DFT results

| compound | symmetry | system | experiment | functional | result |
|---|---|---|---|---|---|
| MoGaSb | I4mm, #107 | - | - | DFT-HSE06 | volume per atom 17.0 Å^3/atom |
| CuSnF<sub>6</sub> | P-1, #2 | -3% uniaxial strain along [010] | unstrained CuSnF6 (P-1): volume 13.44 Å³/atom (diffraction) | DFT-PBEsol | volume per atom 13.3 Å^3/atom |
| two-layer pseudowollastonite (CaSiO3) | C2/c | +2% biaxial strain in the (001) plane | unstrained CaSiO3 (pseudowollastonite, C2/c): refractive index 1.611 (at 589 nm) | DFT-r2SCAN | lowest zone-center optical phonon frequency (negative if imaginary) 60.23 cm⁻¹; orientationally averaged electronic relative permittivity ε<sub>r</sub>,∞ 2.693; long-wavelength index of refraction (isotropic average) 1.641 |
| Ca2AgAl7 | P-4m2 | on the lattice of La2AgAl7 | - | DFT-PBEsol | density of electronic states g(E) within roughly 0.2 eV on either side of the Fermi level 0.257 states/eV per atom |